Task: estimate the linear response in r2SCAN result for orthorhombic LaMg4Pd (space group Cmcm) (spin-orbit: if heavy).
Answer: electron-phonon interaction constant λ 0.50

Q: What does strained cells' stresses (r2SCAN) give for monoclinic As3SbSi2Zn2 (space group C2) (temperature: 600, bands: hse06, carriers: holes, doping: 19)?
A: The longitudinal elastic constant supplied to AMSET is 129 GPa.

Q: What does r²SCAN give for rhombohedral Al2CoFe4 (space group R-3m)?
A: The maximum local moment m_max is 2.69 μB, the magnetization is 1.50 T, the abs(P(EF)) is 32 % and the magnetic energy difference ΔE = E_other − EFM (lowest-energy other order) is 78 meV per magnetic atom.

Task: estimate the r²SCAN result for hexagonal B4YZr (space group P6/mmm).
Answer: magnetic moment 0.00 μ_B/atom

Task: estimate the r2SCANh result for triclinic AsCuO4Pb (space group P-1) (remark: without LO-TO splitting).
Answer: highest phonon wavenumber at q = 0 (without LO–TO splitting) 841 cm⁻¹

Q: What does r2SCAN+rVV10 give for MgTiIn2 (space group P4/mmm)?
A: The maximum local moment m_max is 0.97 μB, the magnetization is 0.00 T, the abs(P(EF)) is 0.00 % and the magnetic energy difference ΔE = E_other − EFM (lowest-energy other order) is -20 meV per magnetic atom.

Task: estimate the HSE06 result for orthorhombic GaLiS2 (space group Pna2_1).
Answer: computed minimum direct energy gap 4.25 eV and computed energy gap including spin-orbit interaction 4.23 eV
In experiments on it, the band gap is 4.15 eV and the band gap is 3.93 eV (300 K, optical absorption).

Q: What does r²SCAN give for monoclinic CrNbSe4Ti (space group Cm)?
A: The crystallographic density Dx is 5.91 g/cm3, the E_compound − E_competing phases is 111 meV/atom, the cohesive energy is 4.51 eV atom⁻¹ and the D(EF) is 0.37 per eV per atom.